First-principles data

YBi$_{7}$Au$_{8}$O$_{24}$ (Pm); DFT (r2SCAN); total magnetic moment per atom 0.00 μ_B/atom
orthorhombic Sc3ZnB5 (No. 63); DFT (r2SCAN); total magnetic moment per atom 0.00 μ_B/atom
K$_{2}$GeTe$_{4}$ (Pnma); DFT (r2SCAN); total magnetic moment per atom 0.00 μ_B/atom
FeNi$_{2}$ (Immm); DFT (r2SCAN); total magnetic moment per atom 1.41 μ_B/atom [lab value: FeNi2 (alloy, Fm-3m): saturation moment per atom = 1.444 μB (2 K, SQUID)]
V$_{2}$O$_{5}$ (P2$_{1}$/c); r2SCANh; total magnetic moment per atom 0.00 μ_B/atom
Y2ScH3O3 (Imm2); DFT (r2SCAN); total magnetic moment per atom 0.00 μ_B/atom
SnSe (P21/m); DFT (r2SCAN); total magnetic moment per atom 0.00 μ_B/atom
HfGeSe$_{3}$ (R3m); r2SCAN+rVV10; total magnetic moment per atom 0.00 μ_B/atom